| compound | symmetry | case | functional | mean atomic volume [Å3/atom] | measured |
|---|---|---|---|---|---|
| tetragonal FeCo3Ni3 | I4mm | - | PET-OMat-S (machine-learned potential) | 10.9 | - |
| trigonal V2Sn3Se10 | P-3m1 | under 4 GPa | rVV10 | 22.7 | - |
| rhombohedral MgB2GeO6 | R-3 | - | BLYP | 9.2 | - |
| tetragonal LaCrO4 (lanthanum chromate(V)) | I4_1/a | - | PET-OMat-S (machine-learned potential) | 13.7 | - |
| cubic La6In2C | Fm-3m | under 3 GPa | DFT (PBEsol) | 26.8 | - |
| BC8 silicon | - | ε_[110] = -3%, uniaxial | GFN1-xTB (tight binding) | 19.9 | unstrained Si (Ia-3): volume = 18.26 Å³/atom (diffraction) |
| Sr2BiAsO2Te3 | Cm | - | DFT (PBEsol) | 26.0 | - |
| rhombohedral TiW2Mo4Al | R-3m | R-3m-ordered, unlike-pair fraction 50% | r2SCAN meta-GGA | 15.6 | - |